DFT results

Compound, Space group, Case, expt., Functional, Remark, Result
tetragonal Cu2 Mg1 Te4 Ti1, "I-42m, No. 121", -, -, WC, -, K0 55 GPa
L10 VRh, -, -, -, rMS-RPBEl, -, density of electronic states g(E) within roughly 0.2 eV on either side of the Fermi level 1.060 states/eV per atom; average electron speed at the Fermi level 4.426 10⁵ m/s
rhombohedral As1 Br1 C1, "R3m, No. 160", -0.5% (0001) biaxial strain, -, rVV10, -, hole effective mass (harmonic mean over directions) 0.891 m_e; E(ε) − E(0) 0.099 meV atom⁻¹; average of the two in-plane principal stresses (tension taken as positive) -0.114 GPa
SrCa2Al4O9, R32, -, -, GGA-PBEsol, -, CBM effective mass 0.59 m_e
Ba8Sn3GeP8, P1, -1.6% biaxial strain in the (001) plane, -, r²SCAN, -, CBM effective mass 0.55 m_e
tetragonal Cd1 La2 O2 Pd1 Sb2, "P-4m2, No. 115", -, -, HSE, -, calculated electronic band gap 0.0 eV
CoCuO4, Cmmm, -, -, revTPSS, doubtful: it includes the strain energy of another functional's geometry, formation energy per atom -0.4 eV per atom
orthorhombic Ni2 Sc2 Zn1, "Immm, No. 71", -, -, SevenNet-0 (machine-learned potential), -, cell volume per atom 16 A^3/atom
trigonal Hf1 Mg4 O8 Si1, "P3m1, No. 156", -, -, r²SCAN, -, photon energy at which the absorption coefficient reaches 10 μm⁻¹ 6.522 eV; reflectance at 589 nm 7.713 %; refractive index at a wavelength of 589 nm 1.769; imaginary part of the refractive index at 589 nm 0.000; refractive index at a wavelength of 193 nm 2.171; imaginary part of the refractive index at 193 nm 0.143
monoclinic Mn1 O4 Ti1, "P21/c, No. 14", +1% (001) biaxial strain, -, GGA-PBEsol, -, highest spin moment of any atom 2.274 μ_B; E(ε) − E(0) 2.387 meV atom⁻¹; average of the two in-plane principal stresses (tension taken as positive) 3.976 GPa
trigonal Cr1 O8 Rb1 Se2, "P-3, No. 147", -, -, GGA-PBEsol, doubtful, hole effective mass (harmonic mean over directions) 9.033 m_e
trigonal Fr2 I3 K1, "P-3m1, No. 164", "P-3m1 ordered phase, 33% dissimilar pairs", -, PET-MAD-S 1.6+D3(BJ) (machine-learned potential), -, cell volume per atom 54 A^3/atom
LaLuAl2O6, P4/mmm, -, -, DD-r2SCANH, -, calculated smallest valence-to-conduction band gap at the same k-point 5.950 eV
rhombohedral caesium iodate, "R3m, No. 160", -1.6% (0001) biaxial strain, "unstrained CsIO3 (R3m): volume 20.37 Å³/atom (296 K, diffraction)", PET-OMat-S (machine-learned potential), -, cell volume per atom 21 A^3/atom
UReB3, P63/mmc, -, volume 11.40 Å³/atom (diffraction), optB86b-vdW, -, cell volume per atom 11 A^3/atom
MgMoN2, R-3m, on the lattice of MgTiN2, -, r²SCAN, -, K0 254 GPa
trigonal Fe3 Ni1 Pt2, "P3m1, No. 156", -, -, SevenNet-l3i5 (machine-learned potential), -, cell volume per atom 14 A^3/atom
CaV2O4, Fd-3m, -, CaV2O4 (Pnma): volume 10.54 Å³/atom (diffraction), SevenNet-0 (machine-learned potential), -, cell volume per atom 13 A^3/atom
monoclinic Fe2 Ni2 Pd1 Pt2, "C2/m, No. 12", -, -, PET-OMat-S (machine-learned potential), -, minimum optical phonon frequency ω_min at the Γ point (imaginary modes negative) 108.0 cm^-1
cubic Nb6 Ni1 Pt1, "Pm-3, No. 200", -, -, HSE, -, cell volume per atom 17 A^3/atom
monoclinic Ag1 Al5 Co2 Ni2, "P2/m, No. 10", at 2 GPa, -, r²SCAN, -, a-axis lattice constant 6.504 Å; lattice parameter b 2.802 Å; c 6.715 Å; ρ_calc 6.491 g/cm3; avg. NN distance rNN 2.467 Å; distance from aluminum to the closest atom in its first coordination shell 2.422 Å
cubic Li3 O12 Rb1 Ta4, "Im-3, No. 204", -, -, r²SCAN, doubtful, hole effective mass (harmonic mean over directions) 2.614 m_e
orthorhombic Al2 Ga3 Hf3, "Pmmm, No. 47", -, -, HSEsol, without LO-TO splitting, maximum zone-center phonon frequency (no LO-TO splitting) 313 cm^-1
tetragonal Ir2 Si1, "I4/mmm, No. 139", fixed Pt2Si cell, -, GGA-PBEsol, -, single-crystal elastic constant C13 140.3 GPa; single-crystal elastic constant C33 300.8 GPa; single-crystal elastic constant C44 45.76 GPa; ν_VRH 0.382
monoclinic Co6 Fe2 Pd1, "C2/m, No. 12", -, -, GGA-PBEsol, -, average of the 12 shortest interatomic distances from the Co site 2.499 Å
cubic Cd1 La3 O4, "Pm-3m, No. 221", -, -, GGA-PBEsol, -, formation energy per atom -2.5 eV per atom
cubic Mo1 S3 Sr1, "Pm-3m, No. 221", -, -, r²SCAN, -, ρ_calc 4.327 g/cm3; avg. NN distance rNN 2.573 Å; a-axis lattice constant 4.753 Å; average of the 2 shortest interatomic distances from the S site 2.376 Å
hexagonal Pd6 Ta1 Zn1, "P-6m2, No. 187", -, -, HSEsol, -, density of electronic states g(E) within roughly 0.2 eV on either side of the Fermi level 0.226 states/eV per atom
CuFe3PtNi, Pmm2, at 2.5 GPa, -, GAM, -, density of electronic states g(E) within roughly 0.2 eV on either side of the Fermi level 0.636 states/eV per atom; spin polarization around the Fermi energy -55.03 %; highest spin moment of any atom 2.910 μ_B
hexagonal Ga3 Gd1 Pd2, "P6/mmm, No. 191", -, -, GGA-PBEsol, -, cell volume per atom 17 A^3/atom
rhombohedral thallium antimony ditelluride, "R3m, No. 160", -, TlSbTe2 (R-3m): volume 32.93 Å³/atom (diffraction), GGA-PBEsol, -, cell volume per atom 33 A^3/atom
trigonal Cd1 Li2 S1 Te1, "P3m1, No. 156", +1.5% (0001) biaxial strain, -, LDA, -, hole effective mass (harmonic mean over directions) 0.353 m_e